Computed values

Crystal & Symmetry & Case & Theory & Remark & Result & measured \\
\hline
Mg2GeSiN4 & Pc & - & GGA-PBE & - & lattice parameter along the a axis 5.126 Å; b-axis lattice constant 5.429 Å; lattice parameter c 8.325 Å; crystallographic density D$_{x}$ 3.729 g/cc; mean NN distance 1.853 Å; conventional unit cell angle β 127.9 ° & - \\
Ga2Al3P3As2 & Cm & (010) surface, 3.9 Å film & GGA-PBE & - & calculated direct gap E$_{g}$,dir 2.186 eV & - \\
Ni$_{2}$GeSi & Pmm2, no. 25 & - & GGA-PBEsol & - & near-Fermi-level density of states (DOS, window half-width ≈ 0.2 eV) 0.310 states/eV per atom; mean carrier speed at the Fermi energy 5.784 10⁵ m/s & - \\
BaSrTi$_{2}$Te$_{6}$ & P$\bar{6}$m2, no. 187 & - & MACE-MPA-0 (machine-learned potential) & - & mean atomic volume 31 Å3/atom & - \\
AgCuS & Cmcm, no. 63 & - & GGA-PBE & - & formation energy -0.1 eV atom⁻¹ & - \\
Al$_{5}$BO & C2, no. 5 & - & SCAN & doubtful: it includes the strain energy of another functional's geometry & formation energy -0.5 eV atom⁻¹ & - \\
HfTaS2Te2 & P2/m & 2D sheet, 3L & r2SCAN+D3(BJ) & - & mean NN distance 2.593 Å; thickness between the outermost atoms 16.84 Å; mean interlayer distance 6.525 Å & - \\
β-NiAl & - & $\mathrm{Ge_{Al}}$ defect, 1/16 substitution & DFT-LDA & - & lattice parameter along the a axis 2.839 Å; doped-site bond distance d$_{avg}$, averaged over the 8 nearest neighbours 2.438 Å; relative change in volume per atom 0.141 % & - \\
1T-Sc$_{2}$CCl$_{2}$ & P$\bar{3}$m1, no. 164 & nanosheet, 3 monolayers & r2SCAN+rVV10 & - & calculated direct gap E$_{g}$,dir 1.415 eV & - \\
(010)-oriented BeNi$_{3}$Al$_{2}$ surface & Cmmm, no. 65 & 6.0 Å thin film & GGA-PBE & - & near-Fermi-level density of states (DOS, window half-width ≈ 0.2 eV) 0.480 states/eV per atom & - \\
(001)-oriented B20 CoSi surface & P2$_{1}$3, no. 198 & 4.4 Å thin film & GGA-PBE & doubtful: it includes the strain energy of another functional's geometry & surface energy σ 1.9 J/m^2 & - \\
rutile IrO$_{2}$ & - & - & DFT-LDA & - & near-Fermi-level density of states (DOS, window half-width ≈ 0.2 eV) 0.496 states/eV per atom & - \\
(10$\bar{1}$0)-oriented HfMoP surface & P$\bar{6}$2m, no. 189 & 18.0 Å thin film & GGA-PBE & - & near-Fermi-level density of states (DOS, window half-width ≈ 0.2 eV) 0.497 states/eV per atom & - \\
2H-WSe2 & P63/mmc & neutral W vacancy, 24-atom cell, W-rich & DFT-LDA & doubtful: it includes the strain energy of another functional's geometry & defect formation energy 4.9 eV & - \\
orthorhombic GeSe & - & nanosheet, 1L & PBE0@PBE & - & ionization potential (IP) 5.1 eV & GeSe (orthorhombic (GeS-type, Pnma)): ionisation energy 5.47 eV (photoemission) \\
YGa$_{2}$ & P6/mmm, no. 191 & - & SevenNet-0 (machine-learned potential) & - & mean atomic volume 21 Å3/atom & volume 21.10 Å³/atom (diffraction) \\